{"compound": "Ge2N2O", "space_group": "Cc", "method": "r2SCAN+D3(BJ)-ATM", "static dielectric constant": 7.7}
{"compound": "InTl2CsCl6", "space_group": "R3", "method": "HSE", "lowest optical phonon at the zone centre (negative if imaginary) [cm⁻¹]": 28.02}
{"compound": "TiNbAl6", "space_group": "C2/m", "method": "SevenNet-l3i5 (machine-learned potential)", "remark": "without LO-TO splitting", "highest zone-center phonon [cm⁻¹]": 329}
{"compound": "NaK2OBr", "space_group": "P4/mmm", "method": "r²SCAN", "volume [Å³ per atom]": 25.0}
{"compound": "Au2ZnCaBa", "space_group": "I-4m2", "method": "GGA-PBEsol", "phonon-limited resistivity at 300 K [μΩ cm]": 61.4}
{"compound": "RuNb11", "space_group": "Immm", "method": "GFN1-xTB (tight binding)", "remark": "without LO-TO splitting", "highest zone-center phonon [cm⁻¹]": 190}
{"compound": "Zn4SSeTe2", "space_group": "I-42m", "method": "PET-OMAD-S (machine-learned potential)", "bulk modulus [GPa]": 57}
{"compound": "MgSr3O", "space_group": "Pm-3m", "method": "HSE", "remark": "doubtful: it includes the strain energy of another functional's geometry", "formation energy [eV per atom]": -1.04}
{"compound": "Bi3In4Sb", "space_group": "P-43m", "method": "revTPSS", "remark": "doubtful: it includes the strain energy of another functional's geometry", "energy of mixing from InSb and InBi in the F-43m structure [meV/atom]": 3.743}
{"compound": "SnYLa2", "space_group": "P4/mmm", "method": "HSE12+SOC", "density of states within about 0.2 eV of the Fermi level [states/eV per atom]": 0.846, "mean Fermi velocity [10⁵ m/s]": 3.907}
{"compound": "Si-III", "system": "+1.2% uniaxial strain along [111]", "measured": "unstrained Si (Ia-3): thermal conductivity = 20 W/(m K) (polycrystal, 300 K, measured total)", "method": "r²SCAN", "remark": "metallic, and in good metals electrons carry most of the heat; the lattice part leaves out scattering by electrons, so may be too high", "lowest optical phonon at the zone centre (negative if imaginary) [cm⁻¹]": 174.5, "mean lattice thermal conductivity at 300 K [W/(m K)]": 34.27, "lattice thermal conductivity across the c axis at 300 K [W/(m K)]": 33.61, "lattice thermal conductivity along the c axis at 300 K [W/(m K)]": 35.61, "mean lattice thermal conductivity at 300 K with a single isotope of each element [W/(m K)]": 35.44}
{"compound": "MgSi2", "space_group": "R-3m", "method": "MS1", "formation energy [eV per atom]": 0.09}
{"compound": "Al2GaN3", "space_group": "P6_3mc", "system": "+1% biaxial strain in the (0001) plane, other dimensions held", "measured": "Al2GaN3 (alloy, P63mc): band gap = 4.87 eV (film, optical transmittance and reflectance)", "method": "HSE03", "computed smallest direct gap [eV]": 4.217}
{"compound": "Zn2BeS3", "space_group": "Imm2", "method": "GGA-PBEsol", "lowest optical phonon at the zone centre (negative if imaginary) [cm⁻¹]": 90.93}
{"compound": "ZrHfO4", "space_group": "P-4m2", "method": "r²SCAN", "remark": "doubtful: two programs disagree under PBEsol", "mean lattice thermal conductivity at 300 K [W/(m K)]": 3.774, "lattice thermal conductivity across the c axis at 300 K [W/(m K)]": 4.105, "mean lattice thermal conductivity at 300 K with a single isotope of each element [W/(m K)]": 3.779}
{"compound": "Al4NP2Sb", "space_group": "P-4m2", "method": "PET-MAD-S 1.6 (machine-learned potential)", "formation energy [eV per atom]": -0.53}
{"compound": "Zn2SiO4", "space_group": "Cmc21", "measured": "Zn2SiO4 (R-3): volume = 12.42 Å³/atom (diffraction)", "method": "GGA-PBEsol", "volume [Å³ per atom]": 9.0}
{"compound": "Pb3SnHg4S4", "space_group": "P3m1", "method": "HSE", "computed smallest direct gap [eV]": 0.456}
{"compound": "4H-Ag", "space_group": "P63/mmc", "system": "-2.4% uniaxial strain along [11-20]", "method": "r²SCAN", "remark": "without LO-TO splitting", "highest zone-center phonon [cm⁻¹]": 167}
{"compound": "SnSrSc2O6", "space_group": "R3", "method": "LDA", "remark": "doubtful: it includes the strain energy of another functional's geometry", "formation energy [eV per atom]": -3.22}
{"compound": "Ba2SiO4", "space_group": "I4/mmm", "measured": "Ba2SiO4 (Pnma): volume = 15.84 Å³/atom (diffraction)", "method": "PBEsol+D3", "volume [Å³ per atom]": 13.6}
{"compound": "InGeSbTe3", "space_group": "P3m1", "method": "LAK", "remark": "doubtful: it relaxed to a cell whose proportions differ from the given one's by over 8%", "electron effective mass [electron masses]": 0.25}
{"compound": "Cd2Pb4S3Se3", "space_group": "C2/m", "system": "+1.5% uniaxial strain along [010]", "method": "HSE", "longest distance from Pb to its first shell of neighbours [Å]": 3.137, "mean transverse strain [%]": -0.442}
{"compound": "WTi2Si2", "space_group": "P4/mbm", "method": "LDA", "formation energy [eV per atom]": -0.75}
{"compound": "Ta2TiC2", "space_group": "Immm", "method": "HSE", "density of states within about 0.4 eV of the Fermi level [states/eV per atom]": 0.334}
{"compound": "ZnBeTe2", "space_group": "I-42d", "method": "GGA-PBEsol", "formation energy [eV per atom]": -0.37}
{"compound": "Ag2BaP4", "space_group": "Fddd", "method": "r²SCAN", "volume [Å³ per atom]": 23.1}
{"compound": "Zn7Se4S2Te", "space_group": "Cm", "system": "+3.6% shear strain between [001] and [010]", "method": "SevenNet-l3i5+D3(BJ) (machine-learned potential)", "energy relative to the unstrained cell [meV/atom]": 2.896, "shear stress [GPa]": 1.152}
{"compound": "ZnSn2Cd2Se5", "space_group": "R3m", "method": "r²SCAN", "electron effective mass [electron masses]": 0.55}
{"compound": "MnAlSn", "space_group": "I4mm", "method": "PET-OMat-S (machine-learned potential)", "lowest optical phonon at the zone centre (negative if imaginary) [cm⁻¹]": 168.5}
{"compound": "K2CsBr3", "space_group": "P-3m1", "method": "r²SCAN", "volume [Å³ per atom]": 40.0}
{"compound": "GeSi7", "space_group": "Cm", "system": "-0.8% biaxial strain in the (001) plane", "method": "evGW0@r2SCAN", "computed band gap [eV]": 1.08}